Simulation summary

[PET-OMat-S (machine-learned potential)] tetragonal Co₂MgMn (P4/mmm, tetragonal), (001) biaxial strain, ε_∥ = -2.25%, ε_⊥ = 0: energy relative to the unstrained cell = 13.44 meV/atom, mean in-plane stress, positive in tension = -7.639 GPa
[DFT-HSE06] orthorhombic Ga₂Zr (Cmcm, orthorhombic) (remark: without LO-TO splitting): highest zone-center phonon = 253 cm-1
[DFT-HSE06] monoclinic La₄S₃SeTe₃ (C2, monoclinic): calculated smallest direct gap = 2.594 eV
[DFT-r2SCAN] monoclinic CaO₅Si₂ (C2/c, monoclinic), keeping the CaGe₂O₅ lattice: lowest optical phonon at the zone centre (negative if imaginary) = 110.0 cm⁻¹, mean electronic relative permittivity = 3.108, long-wavelength refractive index (mean over directions) = 1.763
[DFT-r2SCAN] tetragonal ordered CdS₀.₇₅Te₀.₂₅ (P4̄m2, tetragonal): lowest optical phonon at the zone centre (negative if imaginary) = 33.61 cm⁻¹, mean lattice thermal conductivity at 300 K = 4.821 W/(m K), lattice thermal conductivity across the c axis at 300 K = 5.517 W/(m K), mean lattice thermal conductivity at 300 K with a single isotope of each element = 4.930 W/(m K)
[DFT (LDA)] beta-copper tetraiodomercurate (I4̄2m, tetragonal): calculated smallest direct gap = 0.578 eV [expt.: Cu2HgI4 (I-42m): band gap 1.96 eV (film, optical measurement)]
[DFT-PBEsol] trigonal PdRh₂ (P3̄m1, trigonal): resistivity at 300 K = 8.0 μΩ cm
[DFT-PBEsol] trigonal F₆LiRhSr (P312, trigonal): shear modulus (Hill average) = 23.08 GPa, Young's modulus (Hill average) = 61.38 GPa, elastic constant C11 = 84.09 GPa, elastic constant C12 = 43.62 GPa, elastic constant C13 = 50.26 GPa
[rVV10] Sn3GeS2Se6 (P3m1): volume = 25.3 Å³/atom
[DFT-PBEsol] TlSbF4 (C2): lowest optical phonon at the zone centre (negative if imaginary) = 42.53 cm⁻¹, mean electronic relative permittivity = 2.987, long-wavelength refractive index (mean over directions) = 1.728
[HISS] rhombohedral ordered AlAs₀.₄Sb₀.₆ (R3m, rhombohedral): electron effective mass = 0.15 m_e
[DFT-PBEsol] orthorhombic C₂Ge₂SnTi₃ (Pmm2, orthorhombic): lowest optical phonon at the zone centre (negative if imaginary) = -61.45 cm⁻¹
[AM05+SOC] cubic AuZn₃ (Pm3̄m, cubic), keeping the AuNi₃ lattice: density of states within about 0.2 eV of the Fermi level = 0.186 states/eV per atom, mean Fermi velocity = 14.25 10⁵ m/s
[DFT (LDA)] WPt2Ni (I-4m2): volume = 13.7 Å³/atom
[DFT-PBEsol] hexagonal LaSeF (lanthanum fluoroselenide) (P6̄m2, hexagonal): elastic constant C13 = 36.61 GPa, elastic constant C33 = 141.6 GPa, elastic constant C44 = 39.32 GPa, Poisson's ratio (Hill average) = 0.285, longitudinal speed of sound in a polycrystal = 4.816 km/s, transverse speed of sound in a polycrystal = 2.639 km/s
[DFT-r2SCAN] hexagonal Ru₂Si (P6̄2m, hexagonal): volume = 13.4 Å³/atom
[DFT-HSE06] trigonal ordered Mg₁.₅Hg₀.₅MnSe₃ (P3m1, trigonal), keeping the Mg₃Mn₂HgS₆ lattice: magnetic moment = 0.83 μB/atom
[DFT-PBEsol] Ga4PSb3 (R3m): volume = 26.4 Å³/atom
[DFT-HSE06] cubic Cu₃V (Pm3̄m, cubic), keeping the VIr₃ lattice (remark: without LO-TO splitting): highest zone-center phonon = 235 cm-1
[DFT (LDA)] MnRhTe (F-43m): lowest optical phonon at the zone centre (negative if imaginary) = 171.7 cm⁻¹
[DFT-HSE06] tetragonal SnV (I4/mmm, tetragonal): density of states within about 0.4 eV of the Fermi level = 0.466 states/eV per atom
[DFT-HSE06] rhombohedral Cd₃MgS₇Zn₃ (R3m, rhombohedral), keeping the MgCd₃Zn₃Se₇ lattice: calculated band gap = 2.18 eV
[DFT-r2SCAN] FrBiCl6 (R-3): volume = 32.5 Å³/atom
[DFT-PBEsol] rhombohedral Mg₄O₃S₅ (R3, rhombohedral): hole mass (harmonic mean over directions) = 1.570 m_e, shear modulus (Hill average) = 40.52 GPa, Young's modulus (Hill average) = 104.0 GPa, highest zone-centre vibration of the computed cell = 647.3 cm⁻¹, energy of mixing from MgO2 and MgS2 in the Pa-3 structure = 0.769 meV/atom, Poisson's ratio (Hill average) = 0.283
[DFT-r2SCAN] cubic AlMo₂Ti (F4̄3m, cubic): volume = 15.5 Å³/atom
[GFN1-xTB (tight binding)] 2H-gallium monoarsenide, (112̄0) biaxial strain, ε_∥ = +3%, ε_⊥ = 0: energy relative to the unstrained cell = 17.04 meV/atom, mean in-plane stress, positive in tension = 3.530 GPa
[SG4] monoclinic ordered CdGeAs₀.₅P₁.₅ (C2, monoclinic), +2% strain applied along the [100] axis: volume = 22.9 Å³/atom
[LDA (VWN)] hexagonal N₅Nb₃V₂ (P6̄m2, hexagonal): density of states within about 0.2 eV of the Fermi level = 0.173 states/eV per atom
[DFT-HSE06] tetragonal AuCoRh₂ (I4̄m2, tetragonal): density of states within about 0.2 eV of the Fermi level = 0.480 states/eV per atom, spin polarisation near the Fermi level = -41.58 %, shear modulus (Hill average) = 53.65 GPa, Young's modulus (Hill average) = 145.7 GPa, elastic constant C11 = 195.2 GPa, elastic constant C12 = 174.0 GPa
[PET-OMAD-S (machine-learned potential)] BaCaLi2P2 (P-3m1): bulk modulus = 46 GPa
[r2SCAN+rVV10] tetragonal Au₂Ta (I4/mmm, tetragonal), keeping the HfAu₂ lattice: density of states within about 0.2 eV of the Fermi level = 0.766 states/eV per atom, mean Fermi velocity = 3.843 10⁵ m/s
[HISS] trigonal C₄CrHfSi₂ (P3m1, trigonal): largest spin moment on one atom = 2.244 μB